Simulation summary

Task: estimate the optPBE-vdW result for fergusonite NbLaO4 in C2/c (remark: doubtful).
Answer: energy of formation -3.44 eV per atom

Task: estimate the r2SCAN+rVV10 result for InBr2Cl in P1.
Answer: energy of formation -1.31 eV per atom

Q: What does HSE06 give for SnAg2H6 in P-3m1 (remark: doubtful: it relaxed to a cell whose proportions differ from the given one's by over 8%)?
A: The energy of formation is 0.45 eV per atom.

Task: estimate the OFR2 result for Cu5Sn2 in P4/mmm (remark: doubtful: it includes the strain energy of another functional's geometry).
Answer: energy of formation 0.12 eV per atom

Q: What does HSE06 give for Cu5IrTi2 in C222 (remark: doubtful: it includes the strain energy of another functional's geometry)?
A: The energy of formation is -0.22 eV per atom.

Experimentally, AlCuNi2 (alloy, Pm-3m) has a formation enthalpy of -155.6 kJ/mol (high-temperature direct reaction calorimetry).
Task: estimate the HSE06 result for AlCuNi2 in I4/mmm (remark: doubtful: it includes the strain energy of another functional's geometry).
Answer: energy of formation -0.39 eV per atom

Q: What does AM05 give for SrAs2Se4 in P1 (remark: doubtful: it includes the strain energy of another functional's geometry)?
A: The energy of formation is -0.59 eV per atom.

Task: estimate the HSE06 result for ZnRuNb in P63/mmc.
Answer: energy of formation 0.14 eV per atom

Q: What does vdW-DF-cx give for InCuSr in C2/m (remark: doubtful: it relaxed to a cell whose proportions differ from the given one's by over 8%)?
A: The energy of formation is -0.28 eV per atom.

Task: estimate the LDA result for Ga2Ni5Fe in I4/mmm (remark: doubtful: it includes the strain energy of another functional's geometry).
Answer: energy of formation -0.26 eV per atom

Task: estimate the HSE06 result for PdSrH6 in R-3m.
Answer: energy of formation -0.30 eV per atom

Q: What does PBEsol give for Y3Si in Pm-3m?
A: The energy of formation is -0.30 eV per atom.

Q: What does rVV10 give for TaNbMo10 in C2/m (remark: doubtful: it includes the strain energy of another functional's geometry)?
A: The energy of formation is -0.06 eV per atom.

Task: estimate the r²SCAN result for V3ScO6 in R3.
Answer: energy of formation -2.92 eV per atom

Task: estimate the LDA result for Pt5SnSb in P4/mmm.
Answer: energy of formation -0.31 eV per atom

Task: estimate the r²SCAN result for In4NAs2Sb in I-4.
Answer: energy of formation -0.16 eV per atom

Q: What does PBEsol give for CdZn7S6Se2 in P3m1?
A: The energy of formation is -0.75 eV per atom.

Task: estimate the PET-OMAD-S (machine-learned potential) result for ordered YGa0.5Al0.5 in P4/mmm.
Answer: energy of formation -0.54 eV per atom

Q: What does PET-OMat-S (machine-learned potential) give for Pb3SnSSe3 in Pmm2?
A: The energy of formation is -0.53 eV per atom.

Q: What does HSE06 give for ordered In0.8Al0.2As in I-4m2?
A: The energy of formation is -0.40 eV per atom.

Task: estimate the HSE06 result for AlInAg2Pd2Zr2 in P-4m2 (remark: doubtful: it includes the strain energy of another functional's geometry).
Answer: energy of formation -0.57 eV per atom

Task: estimate the rev-vdW-DF2 result for ordered Ba0.25Ca0.75Pb2 in R32 (remark: doubtful: it includes the strain energy of another functional's geometry).
Answer: energy of formation -0.15 eV per atom

Q: What does PBEsol give for PbLiNaGeS4 in I-4?
A: The energy of formation is -0.80 eV per atom.

Task: estimate the RPA@PBEsol result for Ru3Pt in Pm-3m (remark: doubtful: it includes the strain energy of another functional's geometry).
Answer: energy of formation 0.04 eV per atom